## kesterite Ag2ZnSiS4
DFT-r2SCAN results
calculated direct band gap: 2.280 eV
measured: Ag2ZnSiS4 (monoclinic, Pc): band gap = 3.28 eV (direct)

## CrP4 (Immm)
SCAN+rVV10 results
remark: doubtful
formation energy per atom: 0.10 eV/atom

## beta-AuSe (C2/m)
rVV10 results
remark: without LO-TO splitting
highest Γ-point phonon frequency: 207 cm-1

## ZrGe2S5Te (Cm)
MACE-MPA-0 (machine-learned potential) results
remark: doubtful: it includes the strain energy of another functional's geometry
formation energy per atom: -0.54 eV/atom

## ThOsH6 (R-3m), at 4 GPa
DFT-PBEsol results
wavenumber of the lowest-lying optical phonon at the Brillouin zone centre (negative if imaginary): 82.07 cm-1
mean electronic dielectric constant ε_∞: 10.01
direction-averaged n(0): 3.164
double refraction (n_e − n_o): 0.000

## Mg2RuSn (P63/mmc)
DFT-r2SCAN results
near-Fermi-level density of states (DOS, window half-width ≈ 0.2 eV): 0.565 states/eV per atom

## Cd4S2SeTe (I-4)
Stillinger-Weber (force field) results
C44: 36.29 GPa
VRH Poisson's ratio: 0.255
polycrystalline longitudinal sound velocity: 4.221 km/s
transverse sound velocity v_t of the polycrystalline aggregate: 2.422 km/s
θ_D^el: 264.9 K

## Be2CdZn2S5 (R3m), +3% biaxial strain in the (11-20) plane, other dimensions held
MACE-MPA-0 (machine-learned potential) results
remark: without LO-TO splitting
highest Γ-point phonon frequency: 540 cm-1

## Ga2AsTe (R-3m)
PET-MAD-S 1.6 (machine-learned potential) results
isotropic shear modulus μ (Hill approximation): 34.99 GPa
Young's modulus E in the Hill approximation: 88.98 GPa
C11: 109.7 GPa
C12: 40.96 GPa
C13: 42.53 GPa
C33: 112.7 GPa

## CsRbTe (F-43m)
DFT-r2SCAN results
cell volume per atom: 56.5 Å³ per atom

## HgIn4As4Se (R3m)
DFT-HSE06 results
remark: doubtful: the gap is so narrow that the bands may be inverted
m_h* (harmonic average over directions): 0.069 m_0

## WSe2 (P42/mnm)
DFT-HSE06 results
formation energy per atom: -0.04 eV/atom
measured: WSe2 (P63/mmc): formation enthalpy = -185.3 kJ/mol (298 K)

## LaRu2SiAs (I4mm), at 6 GPa
DFT (LDA) results
near-Fermi-level density of states (DOS, window half-width ≈ 0.2 eV): 0.435 states/eV per atom

## Ba2CoZnO2Se2 (P3m1)
DFT-r2SCAN results
remark: not the ground state
formation energy per atom: -1.85 eV/atom

## L21 NbCo2Al, +1.6% biaxial strain in the (001) plane
WC results
near-Fermi-level density of states (DOS, window half-width ≈ 0.2 eV): 0.375 states/eV per atom
mean Fermi velocity ⟨v_F⟩: 2.927 10⁵ m/s
spin polarisation in the vicinity of the Fermi level: 47.84 %
highest spin magnetic moment among all atomic sites: 0.948 Bohr magnetons
measured: unstrained NbCo2Al (Fm-3m): ordered moment = 0.67 μB (for Co)

## ScZr4 (I4/m)
PET-OMat-S (machine-learned potential) results
wavenumber of the lowest-lying optical phonon at the Brillouin zone centre (negative if imaginary): 95.83 cm-1